First-principles data

| Compound | Space group | Case | experimental value | Theory | Remark | Result |
|---|---|---|---|---|---|---|
| PbZn3S4 | R3m | - | - | r2SCAN meta-GGA | - | effective mass of electrons 0.72 m0 |
| CoCu₂ | #139 | sheared by +1.2% between the [001] and [100] axes | - | GGA-PBEsol | - | magnetic moment per atom 0.52 μ_B/atom |
| RuWO₅ | #38 | (010) plane strained biaxially by +2.25% | - | r2SCAN meta-GGA | - | maximum first-shell Ru–neighbour separation r_max 2.130 Å; strain perpendicular to the (010) plane -0.993 % |
| Fe₅Co₃Pt₂ | #123 | - | - | GGA-PBE | doubtful: it includes the strain energy of another functional's geometry | formation energy -0.03 eV per atom |
| CaBaTi2O6 | P4/mmm | on the lattice of CaPbTi2O6 | - | DFT-LDA | - | calculated energy band gap 1.76 eV |
| GeS₂ | - | freestanding sheet, biaxial in-plane strain ε = +1.6% | - | GGA-PBE | - | total energy per atom referenced to zero strain 3.731 meV atom⁻¹; mean in-plane stress (σxx + σyy)/2 (negative in compression) 1.074 N/m |
| AlB2-type NbB₂ | - | - | Debye temperature 606 K (calorimetric, low-temperature heat capacity) | GGA-PBEsol | - | θD^el 886.5 K |
| A-La₂O₃ | - | - | La2O3 (Ia-3): volume 18.62 Å³/atom (diffraction) | PET-OMat-S (machine-learned potential) | - | volume per atom 16.6 Å3/atom |